compound & symmetry & system & functional & volume [Å³ per atom] & expt. \\
\hline
C10H3Br2Cl2IN2 & P1 & at 2 GPa & SevenNet-0+D3(BJ) (machine-learned potential) & 14.3 & C10H3Br2Cl2IN2 (P1) at ambient pressure: volume = 16.71 Å³/atom (110 K, diffraction) \\
monoclinic Rb$_{2}$S$_{4}$SbSc & P2/m, No. 10 & - & DFT-PBEsol & 25.2 & - \\
Mg4Pt2PdZn & R-3m & - & DFT-PBEsol & 15.7 & - \\
orthorhombic SSc$_{4}$Se$_{2}$Si & Cmmm, No. 65 & - & DFT-PBEsol & 19.1 & - \\